Young's modulus: calculated and measured

### galena (PbS) (Fm-3m)
| source | value | notes |
|---|---|---|
| HSE06 | 82.78 GPa | calculated |
| PBE0 | 83.7 GPa | calculated |
| PBEsol | 83.99 GPa | calculated |
| expt. | 70.2 GPa | 300 K, from measured sound speeds, ultrasonic pulse-echo |
| expt. | 68.95 GPa | polycrystal, resonant ultrasound spectroscopy |
| expt. | 84 GPa | cubic, 293 K, polycrystal average from single-crystal data |
| expt. | 70.4 GPa | ultrasonic pulse echo |

### PrPO4 (P21/c)
| source | value | notes |
|---|---|---|
| r2SCAN | 155 GPa | calculated |
| expt. | 164 GPa | polycrystal |

### CsCl-type ScRu
| source | value | notes |
|---|---|---|
| LDA | 162.6 GPa | calculated |
| AM05 | 153 GPa | calculated |
| r2SCAN | 153 GPa | calculated |
| expt. | 155 GPa | B2 |

### rock-salt AgBr
| source | value | notes |
|---|---|---|
| PBEsol | 29.6 GPa | calculated |
| AM05 | 27.2 GPa | calculated |
| PBE0 | 26.4 GPa | calculated |
| expt. | 25.3 GPa | - |
| expt. | 24.7 GPa | - |

### hexagonal GaN
| source | value | notes |
|---|---|---|
| HSE06 | 291 GPa | calculated |
| PBE | 260.1 GPa | calculated |
| r2SCAN | 287 GPa | calculated |
| expt. | 294 GPa | - |
| expt. | 308 GPa | single crystal |

### SmS (Fm-3m)
| source | value | notes |
|---|---|---|
| PBEsol | 116 GPa | calculated |
| expt. | 83 GPa | piezoelectric ultrasonic composite oscillator |
| expt. | 88.18 GPa | NaCl type, polycrystal |

### C40 TaSi2 (P6422)
| source | value | notes |
|---|---|---|
| r2SCAN | 371 GPa | calculated |
| PBEsol | 360.7 GPa | calculated |
| HSE06 | 378.4 GPa | calculated |
| expt. | 359 GPa | 295 K, resonant ultrasound spectroscopy |

### alpha-Dy
| source | value | notes |
|---|---|---|
| PBE | 63 GPa | calculated |
| LDA | 66 GPa | calculated |
| LAK | 73.6 GPa | calculated |
| expt. | 63 GPa | 293 K |
| expt. | 61.4 GPa | CRC handbook value |
| expt. | 63.2 GPa | hcp |
| expt. | 63.06 GPa | A3 (hcp) |